Lattice constant a: theory against experiment

half-Heusler ZrRhSb. Calculations give 6.298 Å with r2SCAN and 6.263 Å with HSE06. In the lab it is 6.261 Å (MgAgAs type (half-Heusler)).

TiO2 (I41/amd). Calculations give 5.913 Å with r2SCAN. Measurements give 5.36 Å (anatase, C-centred cell with 8 formula units).

CePdBi (F-43m). Calculations give 6.868 Å with PBE. Measurements give 6.818 Å (powder, X-ray diffraction).

quartz (SiO2) (P3221). Calculations give 4.958 Å with PBEsol, 4.98 Å with HSE06 and 5.025 Å with PBE. In the lab it is 4.914 Å (α-quartz), 4.913 Å (alpha-quartz, powder XRD), 4.9 Å (α-quartz, single crystal) and 4.913 Å (quartz, 298 K).

NdNi5Sn (P63/mmc). Calculations give 4.917 Å with PBE. Measurements give 4.923 Å and 4.911 Å (14.8 K, neutron powder diffraction).

LaRuSi (P4/nmm). Calculations give 4.254 Å with PBE, 4.247 Å with r2SCAN and 4.21 Å with PBEsol. Measurements give 4.211 Å (diffraction).

EuIr2Ge2 (I4/mmm). Calculations give 4.138 Å with PBEsol and 4.197 Å with PBE. Measurements give 4.172 Å (CeAl2Ga2 type).

KLaSe2 (R-3m). Calculations give 4.386 Å with PBEsol. Experiment gives 4.405 Å (single crystal, 300 K, single-crystal X-ray diffraction) and 4.405 Å (powder X-ray diffraction).

ThRh4B4 (P42/nmc). Calculations give 5.332 Å with PBEsol. Measurements give 5.356 Å (single crystal, 293 K, single-crystal X-ray diffraction).

Sc2Pd (Fd-3m). Calculations give 12.45 Å with r2SCAN. In the lab it is 12.427 Å (Ti2Ni type).

AgZnAs (F-43m). Calculations give 6.104 Å with PBEsol. Experiment gives 5.912 Å (cubic fluorite-like) and 5.9 Å (C1).

Gd2O2Te (I4/mmm). Calculations give 3.98 Å with PBE and 3.925 Å with PBEsol. In the lab it is 3.962 Å (X-ray diffraction) and 3.96 Å (powder X-ray diffraction).